Simulation summary

crystal & symmetry & case & method & remark & result & experimental value \\
\hline
intermetallic NbNi₂ & P6₃/mmc & -3% equibiaxial strain in (0001) & r²SCAN & - & density of states within about 0.4 eV of the Fermi level 1.263 states/eV per atom; energy relative to the unstrained cell 33.33 meV/atom; mean in-plane stress, positive in tension -14.48 GPa & - \\
CaMgAg3AuIn2 & Cm & - & rMS-RPBEl & - & density of states within about 0.4 eV of the Fermi level 0.310 states/eV per atom & - \\
lead tin mercury selenide PbSn₂HgSe₄ & Cmmm & - & HSE & doubtful & density of states within about 0.4 eV of the Fermi level 0.103 states/eV per atom & - \\
intermetallic Pd₃Cd₇ & Im3̄m & keeping the Pd₃Ga₇ lattice & r²SCAN & doubtful & density of states within about 0.4 eV of the Fermi level 0.317 states/eV per atom & - \\
intermetallic Ni₈CuAu₃ & P6̄m2 & - & GGA-PBEsol & - & density of states within about 0.4 eV of the Fermi level 1.724 states/eV per atom; largest spin moment on one atom 0.436 μB & - \\
Hf₃Zr₅C₄S₂O₂ & Pm & - & r²SCAN & - & density of states within about 0.4 eV of the Fermi level 0.266 states/eV per atom & - \\
Ge₂BiO₃ & C2/m & - & DFT-LDA & - & density of states within about 0.4 eV of the Fermi level 0.201 states/eV per atom & - \\
Ba₆Tc₂N₆O & R3̄ & - & GGA-PBEsol & doubtful & density of states within about 0.4 eV of the Fermi level 0.599 states/eV per atom & - \\
rubidium radium fluoride RbRaF₆ & P3 & - & GGA-PBEsol & doubtful: the cells may differ in a second way, such as a distortion that only some of them made, so their differences needn't come from the stated change & density of states within about 0.4 eV of the Fermi level 0.396 states/eV per atom & - \\
intermetallic Co₄Ga & I4/m & ferromagnetic configuration & GGA-PBEsol & - & density of states within about 0.4 eV of the Fermi level 1.239 states/eV per atom; spin polarisation near the Fermi level -56.46 %; largest spin moment on one atom 1.367 μB & - \\
ordered CrSb₀.₂₅P₁.₇₅ & P1 & - & vdW-DF & - & density of states within about 0.4 eV of the Fermi level 0.473 states/eV per atom & - \\
InB₇N₈ & Imm2 & - & rev-vdW-DF2 & - & density of states within about 0.4 eV of the Fermi level 0.047 states/eV per atom & - \\
hafnium vanadium platinum selenide HfVPt₂Se₈ & P2/m & ↑↓↑↓ spin stacking of (010) planes & r2SCAN+D3(BJ) & doubtful & density of states within about 0.4 eV of the Fermi level 0.389 states/eV per atom; largest spin moment on one atom 1.642 μB; energy relative to the ferromagnetic start 89.54 meV per V atom & - \\
titanium nickel germanide TiNi₃Ge₂ & P6₃/mmc & -0.8% uniaxial deformation along [0001] & DFT-LDA & - & density of states within about 0.4 eV of the Fermi level 0.708 states/eV per atom & - \\
TaTiNbMo3 & P2/m & - & r²SCAN & - & density of states within about 0.4 eV of the Fermi level 0.941 states/eV per atom & - \\
lead silicide PbSi₃ & P3m1 & - & LAK & - & density of states within about 0.4 eV of the Fermi level 0.150 states/eV per atom & - \\
titanium selenide TiSe₂ & Pbcn & - & WC & - & density of states within about 0.4 eV of the Fermi level 0.452 states/eV per atom & - \\
Ir3CuAl4 & I4/mmm & I4/mmm order with 50% unlike pairs & GGA-PBEsol & - & density of states within about 0.4 eV of the Fermi level 0.257 states/eV per atom; energy relative to the P4/mmm order 1.265 meV/atom & - \\
intermetallic CrAu₄ & C2/m & - & MS0 & - & density of states within about 0.4 eV of the Fermi level 0.414 states/eV per atom; largest spin moment on one atom 3.699 μB & CrAu4 (Au4X structure, I4/m): ordered moment = 3.2 μB (for Cr, literature magnetic measurement) \\
Pt7Ni4 & P-1 & -2% biaxial strain in the (010) plane & GGA-PBEsol & - & density of states within about 0.4 eV of the Fermi level 1.499 states/eV per atom; spin polarisation near the Fermi level -28.53 %; largest spin moment on one atom 0.648 μB; energy relative to the unstrained cell 12.30 meV/atom; mean in-plane stress, positive in tension -7.250 GPa & - \\
intermetallic CoPt₃Al₁₂ & P4/mmm & -1.5% equibiaxial strain in (001) & WC & - & density of states within about 0.4 eV of the Fermi level 0.403 states/eV per atom & - \\
intermetallic Ti₂TaSn & P4₂/mmc & - & TM & - & density of states within about 0.4 eV of the Fermi level 1.390 states/eV per atom & - \\
intermetallic MnCoSn & Cmcm & - & HSE & doubtful: it relaxed to a cell whose proportions differ from the given one's by over 8% & density of states within about 0.4 eV of the Fermi level 0.322 states/eV per atom; spin polarisation near the Fermi level -16.91 %; largest spin moment on one atom 4.210 μB & - \\
molybdenum manganese gallium selenide Mo₄MnGaSe₈ & F4̄3m & -2% equibiaxial strain in (111) & BEEF-vdW & - & density of states within about 0.4 eV of the Fermi level 0.406 states/eV per atom; spin polarisation near the Fermi level -75.74 %; largest spin moment on one atom 2.722 μB & - \\
lanthanum iridium bismuth oxide LaIrBiO₆ & P3̄1c & - & r²SCAN & - & density of states within about 0.4 eV of the Fermi level 0.318 states/eV per atom; spin polarisation near the Fermi level -62.37 %; largest spin moment on one atom 0.681 μB & - \\
Y6CuAuAl4 & I4/mmm & - & r2SCAN+rVV10 & - & density of states within about 0.4 eV of the Fermi level 0.550 states/eV per atom & - \\
AlCrRh4Ga2 & P4/mmm & at 3 GPa & GGA-PBEsol & - & density of states within about 0.4 eV of the Fermi level 0.548 states/eV per atom; largest spin moment on one atom 2.694 μB & - \\
CaAgZnSi2 & C2 & - & r²SCAN & - & density of states within about 0.4 eV of the Fermi level 0.197 states/eV per atom; energy relative to the I-4m2 order -2.150 meV/atom & - \\
V2GaS4 & I41/amd & +2% uniaxial strain along [110] & HSE & doubtful: the cells may be in different spin or electronic states, so their differences needn't come from the stated change & density of states within about 0.4 eV of the Fermi level 0.189 states/eV per atom; largest spin moment on one atom 2.079 μB & - \\
intermetallic GaBi₅ & C2/c & under 6 GPa & GGA-PBEsol & - & density of states within about 0.4 eV of the Fermi level 0.523 states/eV per atom & - \\
Pd5Ag2Cu2Sn3 & Imm2 & +2.4% uniaxial strain along [001] & r²SCAN & - & density of states within about 0.4 eV of the Fermi level 0.353 states/eV per atom; energy relative to the unstrained cell 1.137 meV/atom; uniaxial stress, positive in tension 1.031 GPa & - \\
intermetallic Ca₅Au₂ & C2/c & - & DFT-LDA & - & density of states within about 0.4 eV of the Fermi level 0.828 states/eV per atom & - \\